Computed values

Crystal	Space group	Case	Theory	Remark	Volume [Å³/atom]	experiment
Ba₃PtPd₄Au₄	C2/m, #12	1 + 1 superlattice	PET-OMat-S (machine-learned potential)	-	22.2	-
AgAu	P4/nmm	2 + 2 superlattice	SG4	-	16.9	-
LaGaTe₂	Pmn2₁, #31	-	r2SCAN	-	29.9	-
cubic Laves phase ZrMn₂	-	-	LDA	doubtful	13.4	-
Mo₃W₃Si₂	R3̄, #148	2 + 2 superlattice	vdW-DF3-opt1	-	14.7	-
Rh₂AlIn	Fm3̄m, #225	1 + 1 superlattice	LDA	-	14.5	-
C15 ZrV₂	Fd3̄m, #227	-	vdW-DF2	-	17.5	volume = 17.15 Å³/atom (diffraction)
Hf₂Fe₃As₂	R3m, #160	-	HSE06	-	14.0	-
Hf2Zr2FeCoNi2	Amm2	2 + 2 superlattice	PBEsol	-	15.7	-
MoWIrCo	P4/mmm, #123	2 + 2 superlattice	PET-OMat-S (machine-learned potential)	-	14.1	-
Nb₅RuSiGe	P4̄m2, #115	2 + 2 superlattice	PBEsol	-	15.8	-
chalcopyrite copper indium sulfide	I4̄2d, #122	-	SevenNet-0 (machine-learned potential)	-	21.7	volume = 21.20 Å³/atom (diffraction)
Hg₂SnGeAs₄	I4̄, #82	-	SG4	-	26.5	-
AgGaSeS	Pmm2	1 + 1 superlattice	LDA	-	21.9	-
aluminum telluride	I4₁md, #109	-	WC	-	34.6	-
MgAl2Se4	P-42m	-	PET-OMAD-S (machine-learned potential)	-	24.8	-